Computed values

hexagonal ZrNbAlC(11-20) surface (P-6m2), 4.8 Å film by DFT-LDA -> density of states N(E) averaged over approximately EF ± 0.2 eV 0.636 states/eV per atom
TiTaAl (P63/mmc), (10-10) surface, 11.8 Å film by HSE12 -> WF 3.93 eV
monoclinic Ba2GeBi2 (C2/m), Sr_Ba defect (10-fold site), 1 in 12 by vdW-DF3-opt1 (remark: doubtful: it includes the strain energy of another functional's geometry) -> substitution energy 0.35 eV
Sc2Ti2Ge2N (I4/mmm), (100) surface, 6.0 Å film by DFT-LDA -> WF 3.80 eV
tetragonal ordered In0.2Al0.8N(100) surface (I-4), 14.2 Å film by GGA-PBEsol -> computed electronic band gap 0.81 eV; vs observed: In0.2Al0.8N (alloy, P63mc): band gap 4.44 eV (film, in the basal plane, 300 K, spectroscopic ellipsometry)
ZrTeS4, Br_S defect (next to 2 Te and 1 Zr) in a sheet, 1 in 48 by r²SCAN (remark: doubtful: the cells may differ in a second way, such as a distortion that only some of them made, so their differences needn't come from the stated change) -> WF 4.75 eV
CdHg5Se2Te4 (Cm), neutral Te vacancy (site 1 of 4), 36-atom cell, from the pure elements by r²SCAN (remark: doubtful: it includes the strain energy of another functional's geometry) -> defect formation energy 1.22 eV
triclinic KCl3(001) surface (P-1), 15.2 Å film by HSEsol -> ionization potential (IP) 7.86 eV
rhombohedral Al4B3P3As4 (R3m), neutral V_As defect (site 3 of 4), 56-atom cell, from the pure elements by HSE (remark: doubtful: it includes the strain energy of another functional's geometry) -> defect formation energy 2.82 eV
orthorhombic MgScPt(001) surface (Pnma), 8.3 Å film by DFT-LDA -> WF 3.62 eV
tetragonal Ag3Cu (P4/nmm) by mBEEF -> computed electronic band gap 0.00 eV
rhombohedral CoPd3(11-20) surface (R-3m), 8.1 Å film by r²SCAN -> density of states N(E) averaged over approximately EF ± 0.2 eV 0.944 states/eV per atom, spin polarization P close to the Fermi level -59.12 %, maximum site-projected spin moment 2.246 μB
tetragonal MgIr4NiGa2 (P4/mmm), neutral Ir_Ni defect, 32-atom cell by r²SCAN -> mean outward NN displacement Δr around the defect 0.034 angstrom, max. displacement of host atoms 0.034 angstrom
tetragonal Nb6WPd (I4/mmm) by GGA-PBEsol -> softest optical mode frequency at q = 0 (negative if unstable) 116.6 cm^-1
tetragonal Ca2MgCu4Si3 (P-4m2), Bi_Si defect (4-fold site), 1 in 12 by r2SCAN-L -> density of states N(E) averaged over approximately EF ± 0.4 eV 0.395 states/eV per atom
tetragonal Mn2AlSi(110) surface (P4/mmm), 4.1 Å film by DFT-LDA -> magnetic moment per atom 1.38 μB per atom
Mg2Zn3S4Te (R3m) by r2SCAN+rVV10 -> computed electronic band gap 0.67 eV
monoclinic Li2NbO3 (C2/m) by GGA-PBEsol -> transverse sound velocity vt of the polycrystalline aggregate 3.898 km/s, θD from elastic constants 609.2 K
orthorhombic RuIrCo3 (Imm2) by GGA-PBEsol -> a-axis length 2.574 angstrom, cell parameter along the b axis 3.542 angstrom, lattice parameter c 12.69 angstrom, ρ 13.49 g/cm3, average distance from each atom to its closest neighbor 2.500 angstrom, shortest interatomic distance 2.485 angstrom
CdZn2S3 (Cc), (010) surface, 17.6 Å film by PET-OMat-S (machine-learned potential) -> specific surface energy 0.38 J/m²
orthorhombic Zr2TaGe6(001) surface (C222), 13.9 Å film by HSE -> WF 3.65 eV
OsBiSe (P21/c), (010) surface, 9.6 Å film by r²SCAN -> WF 4.56 eV
ZrPd2 (I4/mmm), neutral C interstitial, 27-atom cell by r²SCAN -> density of states N(E) averaged over approximately EF ± 0.4 eV 0.464 states/eV per atom
monoclinic Sr2HgO2Br2 (C2/m), neutral V_Hg defect, 28-atom cell by MS-PBEl -> total spin moment per cell 2.001 μB, maximum site-projected spin moment 0.709 μB
tetragonal RuCuAl4 (P4/mmm) by GGA-PBEsol -> softest optical mode frequency at q = 0 (negative if unstable) 127.0 cm^-1
Ti2In5 (P4/mbm), Sn substituting for Ti, 1 in 8 by HSE (remark: doubtful: it includes the strain energy of another functional's geometry) -> substitution energy 1.71 eV
hexagonal ordered Hf0.5Zr0.5As0.5P0.5(11-20) surface (P-6m2), 5.5 Å film by GGA-PBEsol -> specific surface energy 1.88 J/m²
trigonal ZrPtS3Se (P3m1), Sb_S defect (site 3 of 3), 1 in 12 by DFT-LDA (remark: doubtful: it includes the strain energy of another functional's geometry) -> substitution energy 2.54 eV
trigonal SrLaPt2P2 (P-3m1) by MACE-MPA-0 (machine-learned potential) -> softest optical mode frequency at q = 0 (negative if unstable) 57.98 cm^-1
tetragonal Ag3Cu2 (I4/mmm), Au_Cu defect, 1 in 10 by HSE (remark: doubtful: it includes the strain energy of another functional's geometry) -> substitution energy -0.34 eV
monoclinic As2O3 (C2) by HSE12s -> computed min. direct gap 5.243 eV; vs observed: As2O3 (monoclinic, P21/c): band gap 4.0 eV
monoclinic Ga6NP2As3 (Pm), S_N defect, 1 in 4 by GGA-PBEsol -> substitution energy -1.71 eV